Computed values

Within DFT (r2SCAN), Cs2Rb4Co2O5 (cesium rubidium cobalt oxide) (P42/mnm, tetragonal) is found to have a maximum atom-resolved spin moment of 2.450 Bohr magnetons. rutile-type CoF2 (under biaxial strain of +1.6% in the (001) plane, other dimensions fixed) was studied in HSE03, where its maximum atom-resolved spin moment equals 2.792 Bohr magnetons. When unstrained CoF2 (rutile, P42/mnm) is measured, the ordered moment is 2.57 μB (powder, for Co, neutron diffraction).